Q: What does r²SCAN give for the (110) surface of HfMoAl (Cmcm)?
A: The workfunction is 4.48 eV.

Q: What does r²SCAN give for the cerium rhodium boride CeRh₃B₂ (P6/mmm, #191)?
A: The average volume per atom is 13.3 Å^3/atom.
When CeRh3B2 (P6/mmm) is measured, the volume is 13.30 Å³/atom (diffraction).

Task: estimate the HSE result for Y2(SeO4)3 (Pbcn).
Answer: calculated band gap 6.44 eV

Task: estimate the r2SCAN+U result for the (1-10) surface of Gd2Mo4O15 (P-1).
Answer: energy change upon H₂O adsorption on a metal or metalloid ion -0.97 eV, energy change upon NH₃ adsorption on a metal or metalloid ion -1.06 eV and adsorption energy difference (H₂O minus NH₃) at a metal or metalloid cation site 0.09 eV

Task: estimate the r2SCAN+rVV10 result for Ga₅As₃Te₃ (Pc, #7).
Answer: density 5.54 g/cc, energy relative to the most stable decomposition products 13 meV/atom and cohesive energy Ec 3.30 eV atom⁻¹

Q: What does r2SCANh give for the magnesium mercury cadmium oxide MgHg₁₅Cd₁₆O₃₂ (C2/m, #12)?
A: The calculated band gap is 1.82 eV.

Task: estimate the r2SCAN+rVV10 result for the (011) surface of Ba3Si2B6O16 (P-1).
Answer: χ (semilocal DFT) 0.72 eV and semilocal IP 6.96 eV

Task: estimate the r²SCAN result for a neutral vacancy on the oxygen sublattice in magnesium ruthenium oxide Mg₃RuO₆ (R3, #146) (oxygen-rich environment).
Answer: E_form 1.44 eV

Task: estimate the r²SCAN result for Y₁₃Mg₂ intermetallic (P-1, #2).
Answer: highest magnetic moment on any atom 0.37 μB, magnetic polarization J 0.00 T, absolute DOS spin polarization at EF 0.00 % and energy advantage of parallel spin alignment over the best alternative arrangement -17 meV per magnetic atom

Q: What does r²SCAN give for the zirconium niobium carbide Zr₆Nb₆C₁₁ (C2/m, #12)?
A: The B0 is 241 GPa.

Q: What does r²SCAN give for AuSbO3 (C2/m)?
A: The average volume per atom is 15.5 Å^3/atom.

Task: estimate the r2SCAN+rVV10 result for stannite-type CZGS.
Answer: average volume per atom 18.3 Å^3/atom

Task: estimate the an optimally tuned hybrid (PBE-based, with a spin-orbit correction) result for ThOS (P4/nmm).
Answer: calculated lowest direct band gap minus fundamental band gap from the optimally tuned hybrid 0.00 eV

Q: What does r2SCAN, against HSE06's band edges give for a substitutional gold impurity at the zinc site in strontium zinc sulfide Sr₂ZnS₃ (Pnma, #62)?
A: The acceptor ionization energy is 1.06 eV and the deepest defect level measured from the nearest band edge is 1.06 eV.

Task: estimate the r2SCAN+rVV10 result for the lead chromium selenide Pb₃₁CrSe₃₂ (Fmm2, #42).
Answer: formation energy from the elements -0.66 eV atom⁻¹

Q: What does r2SCANh give for the zinc thorium titanium oxide Zn₄ThTi₅O₁₆ (Cm, #8)?
A: The average volume per atom is 11.5 Å^3/atom.